First-principles data

Fe₃CoAl₄ [P4/mmm], non-spin-polarized by r2SCAN -> mean atomic volume 11.4 Å³ per atom
YNiSi2 [Cmcm] by r2SCAN -> mean atomic volume 16.1 Å³ per atom
BaMg2O3 [C2/m] by r2SCAN -> mean atomic volume 15.7 Å³ per atom
Ag₂HgGeSe₄ [I-42m] by r2SCAN -> mean atomic volume 26.6 Å³ per atom
AlGe [P2₁/c] by r2SCAN -> mean atomic volume 21.1 Å³ per atom
orthorhombic lithium gallium disulfide by HSE06 -> mean atomic volume 20.1 Å³ per atom [lab value: volume 20.01 Å³/atom (diffraction)]
RbAuS2 [P4/mbm] by r2SCAN+rVV10 -> mean atomic volume 25.9 Å³ per atom
Ag₂Hg₃CdGa₂S₈ [P1] by HSE06 -> mean atomic volume 23.8 Å³ per atom
MgNb2O6 [P42/mnm] by r2SCAN -> mean atomic volume 11.4 Å³ per atom [lab value: MgNb2O6 (Pbcn): volume 11.31 Å³/atom (diffraction)]
SrBiO₃ [P2₁/c] by HSE06 -> mean atomic volume 15.4 Å³ per atom [lab value: volume 15.38 Å³/atom (diffraction)]
Pt2S3 [R-3m] by r2SCAN+D4 -> mean atomic volume 18.2 Å³ per atom
Sr₂CaLa₂Zr₃O₁₂ [P1] by r2SCAN -> mean atomic volume 14.2 Å³ per atom